First-principles data

ordered Mg₀.₅Zn₀.₅Te (Pmn2₁, No. 31) by HISS => calculated band gap 3.03 eV
rock-salt GaN (Fm-3m, No. 225) by TM => volume 9.5 Å³/atom [measured: GaN (P63mc): volume = 11.52 Å³/atom (diffraction)]